When δ′-NbN [P63/mmc] (+1.6% uniaxial strain along [1-100]) is calculated with DFT-r2SCAN, the cell volume per atom is 11 Å^3/atom. As measured, unstrained NbN (P63/mmc) has a volume of 10.55 Å³/atom (diffraction).
When YSc2InN4 [P2/m] (+2.4% (001) biaxial strain) is calculated with DFT-PBEsol, the harmonic mean of the directional hole effective masses is 0.372 m_e, the E_strain is 17.48 meV atom⁻¹ and the ⟨σ∥⟩ (tension positive) is 9.305 GPa.